Calculated properties

[PBE] SrCr2Ga3 (Cmcm): magnetization M = 0.26 Bohr magnetons per atom
[r2SCAN] OPb (Pmn2_1, #31) (remark: doubtful: it includes the strain energy of another functional's geometry): heat of formation = -1.23 eV per atom; vs measured: OPb (litharge, P4/nmm): formation enthalpy = -217.3 kJ/mol (298 K)
[LDA] tetragonal FeTe (remark: doubtful: the cells may be in different spin or electronic states, so their differences needn't come from the stated change): mean atomic volume = 20.0 Å³/atom; vs measured: FeTe (P63/mmc): volume = 17.67 Å³/atom (diffraction)
[HSE06] Pb2S6TiZr (Amm2, #38): calculated direct band gap = 1.754 eV
[PBEsol] Se4TiZr (P-4m2, #115) (remark: doubtful): near-Fermi-level density of states (DOS, window half-width ≈ 0.2 eV) = 0.133 states/eV per atom
[HSE06@PBE] CdS2Zn (R3m, #160), -2.4% uniaxial strain along [0001], other dimensions held: calculated direct band gap = 2.425 eV
[PBE+D3(BJ)] MoS2Se2W (Pm, #6): calculated electronic band gap = 0.76 eV; vs measured: MoS2Se2W (alloy, P63/mmc): optical gap = 1.74 eV (nanostructure, UV-Vis absorbance)
[GFN1-xTB (tight binding)] Mo4SSe7 (Pm) (remark: doubtful: it relaxed to a cell whose proportions differ from the given one's by over 8%): mean atomic volume = 20.0 Å³/atom
[r2SCAN] CsF6HfK (P3m1, #156) (remark: doubtful: it includes the strain energy of another functional's geometry): heat of formation = -3.68 eV per atom
[SevenNet-l3i5 (machine-learned potential)] O4SiTi (P2, #3) (remark: without LO-TO splitting): ω_max(Γ) = 1104 cm⁻¹
[PBEsol] WMo2 (P-3m1), +1.2% uniaxial strain along [0001]: near-Fermi-level density of states (DOS, window half-width ≈ 0.2 eV) = 0.552 states/eV per atom, ⟨vF⟩ = 7.673 10⁵ m/s, strain energy = 1.932 meV per atom, stress along the uniaxial loading direction (positive for tension) = 3.484 GPa
[PBE] AsCd2Cl (R-3m, #166): mean atomic volume = 24.6 Å³/atom
[GFN1-xTB (tight binding)] CGe4 (I-4m2, #119): mean atomic volume = 19.2 Å³/atom
[PET-MAD-S 1.6 (machine-learned potential)] Sr3Nb2S7 (C2/m), at 2 GPa: mean atomic volume = 23.1 Å³/atom
[r2SCAN] 8H-CSi, -4.5% uniaxial strain along [0001]: calculated electronic band gap = 1.75 eV; vs measured: unstrained CSi (8H, P63mc): band gap = 2.86 eV (indirect, exciton gap)
[PBE+D3(BJ)] WS2 (P63/mmc), +2.4% biaxial strain in the (0001) plane: lowest zone-center optical phonon frequency (negative if imaginary) = 28.36 cm⁻¹, relative permittivity εr (electronic contribution, averaged over directions) = 11.94; vs measured: unstrained WS2 (3R, R3m): electronic permittivity = 6.8 (along c, from reflectance at 0.83 um, at liquid-nitrogen temperature)